formula & symmetry & system & expt. & functional & remark & result \\
\hline
C$_5$H$_{10}$N$_2$Te$_2$ & #15 & external pressure of 6 GPa & - & r²SCAN+rVV10 & - & lattice parameter a 9.767 Å; b-axis length 8.979 Å; cell length c 7.392 Å; mass density 3.621 g/cm³; average distance from each atom to its closest neighbor 1.239 Å \\
HoSCl & #59 & uniaxial strain ∥ [001]: -0.75% & - & rev-vdW-DF2 & - & lattice parameter a 4.021 Å; b-axis length 5.328 Å; cell length c 7.286 Å; mass density 4.946 g/cm³; average distance from each atom to its closest neighbor 2.671 Å; shortest Ho–neighbor distance in the first coordination shell 2.653 Å \\
KC$_2$N$_2$I & #12 & uniaxial strain ∥ [010]: +2% & - & r2SCAN meta-GGA & - & lattice parameter a 7.325 Å; b-axis length 4.619 Å; cell length c 8.955 Å; mass density 2.396 g/cm³; average distance from each atom to its closest neighbor 1.632 Å; shortest K–neighbor distance in the first coordination shell 2.842 Å \\
In3B3N4P2 & Amm2 & - & - & r²SCAN+D3(BJ) & - & lattice parameter a 5.276 Å; b-axis length 2.856 Å; cell length c 24.48 Å; mass density 4.455 g/cm³; average distance from each atom to its closest neighbor 1.722 Å; shortest N–neighbor distance in the first coordination shell 1.376 Å \\
SbNSe & #14 & under biaxial strain of -1% in the (001) plane & - & rev-vdW-DF2 & - & lattice parameter a 8.614 Å; b-axis length 4.665 Å; cell length c 9.225 Å; mass density 3.888 g/cm³; average distance from each atom to its closest neighbor 2.094 Å; shortest N–neighbor distance in the first coordination shell 1.112 Å \\
Pb5Si4C3 & Pm & at 1 GPa & - & r2SCAN meta-GGA & - & lattice parameter a 7.291 Å; b-axis length 3.909 Å; cell length c 9.574 Å; mass density 7.212 g/cm³; average distance from each atom to its closest neighbor 2.097 Å; shortest C–neighbor distance in the first coordination shell 1.354 Å \\
CuBS2 & P21 & +0.75% uniaxial strain along [001] & - & HSE06 hybrid DFT & - & lattice parameter a 3.931 Å; b-axis length 4.788 Å; cell length c 6.943 Å; mass density 3.530 g/cm³; average distance from each atom to its closest neighbor 1.924 Å; shortest Cu–neighbor distance in the first coordination shell 2.298 Å \\
carbon disulphide (CS$_2$) & #136 & external pressure of 1 GPa & CS2 (phase not stated) at ambient pressure: density 1.5539 g/cm³ (157.5 K) & r²SCAN+rVV10 & - & lattice parameter a 4.997 Å; cell length c 5.657 Å; mass density 1.790 g/cm³; average distance from each atom to its closest neighbor 1.550 Å; shortest C–neighbor distance in the first coordination shell 1.550 Å; first-shell C bond distance (max.) 1.550 Å \\
CaCoGe & #129 & external pressure of 6 GPa & - & r2SCAN meta-GGA & - & lattice parameter a 3.966 Å; cell length c 6.602 Å; mass density 5.491 g/cm³; average distance from each atom to its closest neighbor 2.543 Å; shortest Co–X distance (X any atom) 2.351 Å \\
BaSF6 & C2 & - & - & DFT (PBEsol) & - & lattice parameter a 6.697 Å; b-axis length 6.726 Å; cell length c 5.986 Å; mass density 3.715 g/cm³; average distance from each atom to its closest neighbor 1.943 Å; interaxial angle β in the conventional cell 110.0 ° \\
BaLuAgS$_3$ & #63 & under biaxial strain of +1% in the (001) plane & - & r2SCAN meta-GGA & - & lattice parameter a 4.121 Å; b-axis length 13.82 Å; cell length c 10.17 Å; mass density 5.920 g/cm³; average distance from each atom to its closest neighbor 2.644 Å; shortest Ag–neighbor distance in the first coordination shell 2.483 Å \\
Cu$_2$CdSiS$_4$ & #40 & - & Cu2CdSiS4 (orthorhombic, Pmn21): density 4.27 g/cm³ (X-ray density) & r2SCAN meta-GGA & - & lattice parameter a 7.530 Å; b-axis length 7.473 Å; cell length c 11.35 Å; mass density 4.117 g/cm³; average distance from each atom to its closest neighbor 2.214 Å \\
RbKCuP & #11 & - & - & HSE06 hybrid DFT & - & lattice parameter a 6.122 Å; b-axis length 5.908 Å; cell length c 6.530 Å; mass density 3.231 g/cm³; average distance from each atom to its closest neighbor 2.822 Å; interaxial angle β in the conventional cell 107.5 ° \\
C$_{20}$H$_{28}$I$_2$O$_4$ & #14 & - & - & rVV10 & doubtful & lattice parameter a 7.232 Å; cell length c 10.78 Å \\
RuFe$_2$Al$_3$ & #123 & - & - & DFT (PBEsol) & - & lattice parameter a 2.906 Å; cell length c 8.621 Å; mass density 6.699 g/cm³; average distance from each atom to its closest neighbor 2.494 Å \\
TiMoS$_2$Te$_2$ & #187 & under biaxial strain of +1.5% in the (0001) plane & - & rev-vdW-DF2 & - & lattice parameter a 3.487 Å; cell length c 12.57 Å; mass density 5.808 g/cm³; average distance from each atom to its closest neighbor 2.605 Å; shortest Ti–neighbor distance in the first coordination shell 2.487 Å; first-shell Ti bond distance (max.) 2.487 Å \\
K$_3$TaSeTe$_3$ & #160 & uniaxial strain ∥ [0001]: -0.5% & - & HSE06 hybrid DFT & - & lattice parameter a 12.32 Å; cell length c 7.059 Å; mass density 4.078 g/cm³; average distance from each atom to its closest neighbor 2.808 Å; shortest Se–neighbor distance in the first coordination shell 2.357 Å; first-shell Se bond distance (max.) 2.357 Å \\
LiAlZr2O6 & Pmm2 & - & - & r2SCAN meta-GGA & - & lattice parameter a 3.439 Å; b-axis length 9.270 Å; cell length c 4.025 Å; mass density 4.042 g/cm³; average distance from each atom to its closest neighbor 1.972 Å \\
MgGa & C2/m & -0.8% uniaxial strain along [001] & - & r2SCAN meta-GGA & - & lattice parameter a 10.43 Å; b-axis length 3.167 Å; cell length c 4.784 Å; mass density 4.146 g/cm³; average distance from each atom to its closest neighbor 2.838 Å; shortest Mg–neighbor distance in the first coordination shell 2.867 Å \\
Ga2Al4N5P & P3m1 & - & - & r2SCAN meta-GGA & - & lattice parameter a 3.233 Å; cell length c 15.97 Å; mass density 4.003 g/cm³; average distance from each atom to its closest neighbor 1.934 Å \\
L11 PtCu & - & - & a = 2.7, c = 12.9 Å (L1_1 (rhombohedral, ordered)); PtCu (rhombohedral mineral, R-3m): density 15.63 g/cm³ (calculated from X-ray cell) & r2SCAN meta-GGA & - & lattice parameter a 2.717 Å; cell length c 12.81 Å; mass density 15.73 g/cm³; average distance from each atom to its closest neighbor 2.649 Å; shortest Cu–neighbor distance in the first coordination shell 2.649 Å; first-shell Cu bond distance (max.) 2.717 Å \\
Hf$_3$SiO & #63 & external pressure of 3 GPa & - & r2SCAN meta-GGA & - & lattice parameter a 3.412 Å; b-axis length 10.88 Å; cell length c 8.320 Å; mass density 12.46 g/cm³; average distance from each atom to its closest neighbor 2.332 Å; shortest Si–neighbor distance in the first coordination shell 2.640 Å \\
Al$_2$Ga$_3$N$_3$As$_2$ & #5 & under biaxial strain of -3% in the (001) plane & - & HSE06 hybrid DFT & - & lattice parameter a 10.47 Å; b-axis length 4.760 Å; cell length c 7.791 Å; mass density 5.341 g/cm³; average distance from each atom to its closest neighbor 2.018 Å; shortest Ga–neighbor distance in the first coordination shell 1.960 Å \\
Ca$_2$ScBiO$_6$ & #225 & - & - & HSE06 hybrid DFT & - & lattice parameter a 8.151 Å; mass density 5.276 g/cm³; average distance from each atom to its closest neighbor 2.205 Å \\
Pt$_2$Ni$_3$TiAl$_6$ & #38 & - & - & r2SCAN meta-GGA & - & lattice parameter a 2.844 Å; b-axis length 6.602 Å; cell length c 17.16 Å; mass density 7.998 g/cm³; average distance from each atom to its closest neighbor 2.523 Å; shortest Pt–neighbor distance in the first coordination shell 2.584 Å \\
Sn4S5Se2Te & P3m1 & -1.5% uniaxial strain along [11-20] & - & r²SCAN+D3(BJ) & - & lattice parameter a 3.750 Å; cell length c 24.60 Å; mass density 5.155 g/cm³; average distance from each atom to its closest neighbor 2.625 Å; shortest Sn–neighbor distance in the first coordination shell 2.580 Å; first-shell Sn bond distance (max.) 2.886 Å \\
Ba$_2$NiPtRu$_2$Ge$_4$ & #115 & under biaxial strain of +0.75% in the (001) plane & - & r2SCAN meta-GGA & - & lattice parameter a 4.162 Å; cell length c 12.34 Å; mass density 7.933 g/cm³; average distance from each atom to its closest neighbor 2.634 Å; shortest Pt–neighbor distance in the first coordination shell 2.457 Å; first-shell Pt bond distance (max.) 2.457 Å \\
C$_{13}$H$_{12}$N$_2$O$_2$ & #2 & under biaxial strain of +1.6% in the (001) plane & C13H12N2O2 (P-1): a = 6.737, b = 9.515, c = 10.495 Å (single crystal, 298 K, single-crystal X-ray diffraction, on the paper's own axes) & HSE06+D3 & - & lattice parameter a 6.743 Å; b-axis length 9.121 Å; cell length c 10.45 Å; mass density 1.357 g/cm³; average distance from each atom to its closest neighbor 1.149 Å; shortest C–neighbor distance in the first coordination shell 1.080 Å \\
Ba3Ti2O7 & Imm2 & -2% biaxial strain in the (010) plane & - & r2SCAN meta-GGA & - & lattice parameter a 3.921 Å; b-axis length 21.62 Å; cell length c 3.958 Å; mass density 6.132 g/cm³; average distance from each atom to its closest neighbor 2.173 Å; shortest Ba–neighbor distance in the first coordination shell 2.756 Å \\
ZnCuAl$_4$O$_8$ & #216 & - & - & r2SCAN meta-GGA & - & lattice parameter a 8.078 Å; mass density 4.597 g/cm³; average distance from each atom to its closest neighbor 1.915 Å; shortest Cu–neighbor distance in the first coordination shell 1.952 Å; first-shell Cu bond distance (max.) 1.952 Å \\
FeCo$_2$Ni & #119 & under biaxial strain of -1.6% in the (001) plane & - & DFT (PBEsol) & - & lattice parameter a 3.436 Å; cell length c 7.062 Å; mass density 9.257 g/cm³; average distance from each atom to its closest neighbor 2.430 Å; shortest Ni–neighbor distance in the first coordination shell 2.430 Å; first-shell Ni bond distance (max.) 2.463 Å \\
niobium diarsenide (NbAs$_2$) & #12 & - & a = 9.356, c = 7.797 Å (monoclinic C12/m1, powder XRD, on the paper's own axes), density 7.41 g/cm³ (monoclinic) & r2SCAN meta-GGA & - & lattice parameter a 9.370 Å; b-axis length 3.415 Å; cell length c 7.837 Å; mass density 7.386 g/cm³; average distance from each atom to its closest neighbor 2.609 Å; interaxial angle β in the conventional cell 119.5 ° \\